DFT results

Nb2FeGa3 in P63/mmc by r2SCAN => incompressibility 167 GPa
CaSc2Au4Zn in R-3m by r2SCAN => incompressibility 59 GPa
AgPtY4 in F-43m, cubic by r2SCAN => incompressibility 64 GPa
In3Rh2Ni in P-3m1, trigonal by r2SCAN => incompressibility 158 GPa
C5H4BrNO in Pna2_1, orthorhombic by r²SCAN+rVV10 => incompressibility 14 GPa
NbYSi in P4/nmm, tetragonal by r2SCAN => incompressibility 107 GPa
Ta2Sr3O8 in C2/c, monoclinic by r2SCAN => incompressibility 95 GPa
HfTaSnC in P-3m1 by r2SCAN => incompressibility 162 GPa
InAuAg2 in I4/mmm, tetragonal by r2SCAN => incompressibility 102 GPa
LaAuSn2 in P21/m by r2SCAN => incompressibility 61 GPa
CoTiZr in P4/nmm, tetragonal by r2SCAN => incompressibility 142 GPa
La2Au4GaGe3 in P-4m2 by r2SCAN => incompressibility 102 GPa
Hg2P3Br in Pbcn by r2SCAN => incompressibility 50 GPa
Rh4Ni in R-3m, rhombohedral by r2SCAN => incompressibility 262 GPa
Fe2ErB2 in I4/mmm, tetragonal by r2SCAN => incompressibility 171 GPa
BN in P-6m2, hexagonal by r²SCAN+rVV10 => incompressibility 146 GPa [observed: BN (cubic, F-43m): bulk modulus 369 GPa]
Ag2Pt2Pd5 in P-1, triclinic by r2SCAN => incompressibility 180 GPa
AuRhCa2 in P4/mmm, tetragonal by r2SCAN => incompressibility 64 GPa
NbScAs2 in R3m, rhombohedral by r2SCAN => incompressibility 123 GPa
Nb3CuAl3Si2 in P-62m by r2SCAN => incompressibility 173 GPa
epsilon-TiH2 in I4/mmm, tetragonal by r2SCAN => incompressibility 149 GPa [observed: bulk modulus 142 GPa (powder, synchrotron X-ray diffraction to 90 GPa)]
GaIn5Ca6 in Cmmm, orthorhombic by r2SCAN => incompressibility 39 GPa
RhAcTeO6 in P312, trigonal by r2SCAN => incompressibility 143 GPa
CaYCo4P4 in P4/mmm by r2SCAN => incompressibility 130 GPa
AlZnPd2La in P4/nmm, tetragonal by r2SCAN => incompressibility 100 GPa
InIr4Se8 in F-43m by r2SCAN => incompressibility 73 GPa
Cu3Ba2F12 in P-1, triclinic by r2SCAN => incompressibility 63 GPa
Au2AgO4 in I4_1/a, tetragonal by r2SCAN => incompressibility 109 GPa
Pt2MgK2O6 in C2/m, monoclinic by r2SCAN => incompressibility 94 GPa
FeCs3O3 in P2_1/c, monoclinic by r²SCAN+U => incompressibility 28 GPa
SmPdSb in P63/mmc by r2SCAN => incompressibility 93 GPa
ZnRh4La2Ge3 in P-4m2, tetragonal by r2SCAN => incompressibility 137 GPa